DFT results

With DFT (PBEsol), we obtain for ScGeSbTe4 [#3] an average volume per atom of 29.3 Å³/atom.
With DFT (PBE), we obtain for Y2In2AlGaN6 [#6] an average volume per atom of 12.3 Å³/atom.
With EAM (force field), we obtain for AgAl [#198] an average volume per atom of 17.5 Å³/atom. Measurements on AgAl (R-3m) find a volume of 17.18 Å³/atom (diffraction).
With optB88-vdW, we obtain for YCd3 [#225] (at 3 GPa) an average volume per atom of 22.4 Å³/atom. Measurements on YCd3 (Fm-3m) at ambient pressure find a volume of 25.45 Å³/atom (diffraction).
Calculations on LuScTa2O8 [#3] (+0.8% biaxial strain in the (001) plane) with DFT (PBE) yield an average volume per atom of 12.4 Å³/atom.
With DFT (r2SCAN), we obtain for CdHgS2 [#160] an average volume per atom of 25.8 Å³/atom.
Calculations on 4H-SiC [P63mc] (started as P63mc (form 2)) with non-SCC DFTB (tight binding) yield an average volume per atom of 10.5 Å³/atom. Experiment gives SiC (R3m) a volume of 10.36 Å³/atom (diffraction).
With DFT (PBEsol), we obtain for Cu3Al [Pmmn] an average volume per atom of 12.0 Å³/atom.
With PET-OMAD-S (machine-learned potential), we obtain for NaBiHf2O6 [#123] (at 20 GPa) an average volume per atom of 12.2 Å³/atom.
With DFT (PBEsol), we obtain for TaTiSi2 [#166] an average volume per atom of 16.3 Å³/atom.
With PBE+D3(BJ), we obtain for tungsten disulfide [#194] (+3% uniaxial strain along [11-20]) an average volume per atom of 17.8 Å³/atom. In experiments on unstrained WS2 (P63/mmc), the volume is 17.68 Å³/atom (diffraction).
With PET-MAD-S 1.6 (machine-learned potential), we obtain for MoReS2Te2 [#44] an average volume per atom of 21.9 Å³/atom.
With PET-OMat-S (machine-learned potential), we obtain for TiMo3N2 [#44] an average volume per atom of 12.1 Å³/atom.
With MACE-MPA-0 (machine-learned potential), we obtain for alpha-quartz silica an average volume per atom of 13.4 Å³/atom. Experimentally, SiO2 (P3221) has a volume of 12.62 Å³/atom (diffraction).
With CHGNet 0.3.0+D3(BJ) (machine-learned potential), we obtain for YOCl [P4/nmm] an average volume per atom of 16.8 Å³/atom. As measured, YOCl (P4/nmm) has a volume of 16.75 Å³/atom (diffraction).
Calculations on ScGaAl2O6 [#146] with SevenNet-l3i5 (machine-learned potential) yield an average volume per atom of 9.7 Å³/atom.
With PET-OMat-S (machine-learned potential), we obtain for Ta3NbN4O4 [#8] an average volume per atom of 13.8 Å³/atom.
Calculations on HfTaN2 [#59] with DFT (PBE) yield an average volume per atom of 11.2 Å³/atom.
With DFT (PBEsol), we obtain for MnFeCoSn [#216] an average volume per atom of 12.7 Å³/atom.
Calculations on iridium monosilicide [#198] with PET-MAD-S 1.6 (machine-learned potential) yield an average volume per atom of 13.3 Å³/atom. In the lab, IrSi (Pnma) shows a volume of 13.99 Å³/atom (diffraction).
Calculations on Ba2SnTiO6 [#123] with PET-OMat-S (machine-learned potential) yield an average volume per atom of 13.9 Å³/atom.
With DFT (PBE), we obtain for L12 Pd3Au an average volume per atom of 15.9 Å³/atom.
Calculations on BiSbSe3 [#8] with PET-MAD-S 1.6+D3(BJ) (machine-learned potential) yield an average volume per atom of 27.9 Å³/atom.
Calculations on Sr2ZrTiO6 [#87] with PBE+U yield an average volume per atom of 13.2 Å³/atom.
Calculations on AgCu2Ga [#123] (+2% biaxial strain in the (001) plane) with MACE-MPA-0 (machine-learned potential) (remark: doubtful: it relaxed to a cell whose proportions differ from the given one's by over 8%) yield an average volume per atom of 14.5 Å³/atom.
Calculations on GaAl4P5 [#44] (-0.5% uniaxial strain along [010]) with DFT (PBE) yield an average volume per atom of 20.8 Å³/atom.
With SCAN, we obtain for La3TlC [#221] an average volume per atom of 28.5 Å³/atom.
With DFT (PBE), we obtain for LaTaP2Cl2 [#166] (at 2 GPa) an average volume per atom of 22.5 Å³/atom.
With PET-OMAD-S (machine-learned potential), we obtain for Si7C [#215] (+1% uniaxial strain along [001]) an average volume per atom of 17.2 Å³/atom.
With SevenNet-0 (machine-learned potential), we obtain for CaCdS2O8 [Amm2] (-1.2% uniaxial strain along [100]) an average volume per atom of 12.9 Å³/atom.
With PET-OMat-S (machine-learned potential), we obtain for NiCo2Si3 [#123] an average volume per atom of 10.9 Å³/atom.
With vdW-DF, we obtain for BiCuSeO [P4/nmm] (-2% biaxial strain in the (110) plane) an average volume per atom of 18.6 Å³/atom.